Compound  Symmetry  Case  Method  Remark  Result  experiment
Ag8Hg3Ge4WTe8S8  P1  -  r2SCAN+rVV10  -  net magnetic moment μ 0.00 μ_B/atom  -
Ta-Nb compound Ta3Nb5  P4/mmm  -  r²SCAN  -  net magnetic moment μ 0.00 μ_B/atom  -
CuInSiS4  I-4  -  HSE  -  calculated lowest direct bandgap 2.88 eV; calculated band gap with SOC 2.75 eV; ρ_calc 3.58 g/cm³; signed distance to the hull of all other phases (positive above) 5 meV/atom  -
SiTeS  P21/c  -  r2SCAN+rVV10  -  ρ_calc 3.56 g/cm³; signed distance to the hull of all other phases (positive above) 29 meV/atom; crystal binding energy relative to isolated atoms 3.84 eV per atom  -
Cu2CdSn3S8  R-3m  -  the study of doping limits (r2SCAN+rVV10, against HSE06's band edges)  -  n-type doping limit (E_CBM − E_F) -0.21 eV; lowest Fermi level attainable by p-type doping, referenced to the VBM 0.68 eV  -
Cd2Si2As3P  C2  -  the study of doping limits (r2SCAN+rVV10, against HSE06's band edges)  -  n-type doping limit (E_CBM − E_F) 0.18 eV; lowest Fermi level attainable by p-type doping, referenced to the VBM -0.26 eV; higher of the two doping limits, each measured into the gap from its band edge 0.18 eV  -
Ti-Sn compound Ti5Sn  Cmmm  -  r²SCAN  -  ρ_calc 5.52 g/cm³; signed distance to the hull of all other phases (positive above) 19 meV/atom; crystal binding energy relative to isolated atoms 4.66 eV per atom; N(E_F) 0.60 per eV per atom  -
Sc3Ga2Ge3  Cmcm  (100) surface  r²SCAN  -  non-dissociative CH4 adsorption energy with the r2SCAN functional -0.18 eV  -
RbKMn2Ga4(PO4)6·4H2O  C2  -  r2SCAN+U  the magnetic order is undecided  maximum local magnetic moment 4.19 Bohr magnetons; μ_0M_s 0.20 T; energetic preference for ferromagnetism over the lowest-lying alternative ordering 0.0 meV per magnetic atom  -
SrPrInO4 (strontium praseodymium indium oxide)  P212121  (001) face  r²SCAN  4f levels left out  VBM depth below vacuum 4.46 eV  -
Ni2ZrGe  P63/mmc  -  r²SCAN  -  shear modulus 85 GPa; Young's modulus 220 GPa  -
CaMnFeGe2 (calcium manganese iron germanide)  P4/nmm  -  r²SCAN  -  mean energy for a set of vacant lattice sites 1.60 eV  -
Zr5As2Te4  C2/m  -  r²SCAN  -  volume per atom 25.1 A^3/atom  -
Na4Ti5O12  P-3  -  r2SCAN+rVV10  -  volume per atom 11.0 A^3/atom  Na4Ti5O12 (P3): volume 11.15 Å³/atom (295 K, diffraction)
Cu2GaTe3  Cc  -  HSE  -  calculated band gap 0.00 eV  -
BaSrZr2O6 (barium strontium zirconium oxide)  P4/mmm  -  a search for surface states (r2SCAN)  may differ on a face or cut of like energy  calculated extent of occupied surface states into the band gap 0.41 eV  -
Rh2Si (rhodium silicide)  Pnma  (013) face  r²SCAN  -  WF 4.84 eV  -
Ca2Ni3O8  C2/m  (201) surface, no spin  r2SCAN+rVV10  -  surface energy per unit area 1.75 J/m^2  -
Ta6CN2  P-31m  (10-11) face  r²SCAN  -  surface energy per unit area 3.01 J/m^2  -
Zn4P6ON12  I-43m  -  HSE  -  calculated lowest direct bandgap 4.73 eV  -
SrGdCuSe3  Pnma  -  r2SCAN+rVV10  -  calculated band gap 1.32 eV  -
Hf2CH2  P-3m1  -  r²SCAN  -  {0001} Wulff area fraction 35.1 %  -
SrGe2 (strontium germanide)  P-3m1  (01-11) face  the study of adsorption in BEEF-vdW (on RPBE's structures)  -  standard deviation of the oxygen adsorption energy over the BEEF-vdW ensemble 0.31 eV; σ(E_ads) of OOH from the BEEF-vdW ensemble 0.40 eV; Bayesian error estimate (BEEF-vdW) for the difference in oxygen and OOH adsorption energies 0.19 eV  -
Ga8AsP7  F-43m  -  HSE  -  calculated band gap with SOC 2.06 eV; ρ_calc 4.26 g/cm³; signed distance to the hull of all other phases (positive above) 6 meV/atom  -
hexagonal GeSb2Te4  R-3m  -  r2SCAN+U+rVV10  -  bulk modulus 34 GPa  -
PrRhSi2 (praseodymium rhodium silicide)  Cmcm  (001) face  r²SCAN  -  WF 3.87 eV  -
La8Hf15FeIr16  P-4m2  -  r²SCAN  -  ΔH_f -0.86 eV per atom  -
Y3BiS6 (yttrium bismuth sulfide)  P21/m  calcium-on-bismuth substitution (Ca_{Bi})  the study of a defect in HSE06 (with r2SCAN's lattice and size correction)  -  E_C − E_D (HSE06) 1.80 eV; HSE06 acceptor ionisation energy of the defect, measured from the top of the valence band 0.81 eV; ionisation energy of the defect's deepest level with respect to the nearer band edge (HSE06) 0.81 eV  -
Nd2Ni2Al  Immm  (001) surface, no spin  r²SCAN  -  WF 2.24 eV  -
AgCuGa2Te2Se2  C2  -  r2SCAN+rVV10  -  ρ_calc 5.86 g/cm³; signed distance to the hull of all other phases (positive above) 34 meV/atom; crystal binding energy relative to isolated atoms 3.37 eV per atom  -
CaB2C2  I4/mcm  -  HSE06 with spin-orbit coupling where it matters, over all directions  -  electron effective mass m* 0.57 m_0  -
Ga4GeSb2Se  I-42m  interstitial Cu  a hydrogen-like model (on r2SCAN's band mass)  a hydrogen-like estimate  donor transition level below the conduction band minimum 0.00 eV; min(E_T − E_V, E_C − E_T) for the deepest defect level 0.00 eV  -